compound & symmetry & case & theory & calculated band gap [eV] & experimental value \\
\hline
2H epsilon-GaSe & - & sheet, 4 layers & DFT (LDA) & 1.18 & GaSe (trilayer, P-6m2): band gap = 2.3 eV (few layers, film, 3 layers, scanning tunnelling spectroscopy) \\
AlIn2Ga3As6 & P31m & (10-10) surface, 12.3 Å film & HSE06@PBE & 1.64 & - \\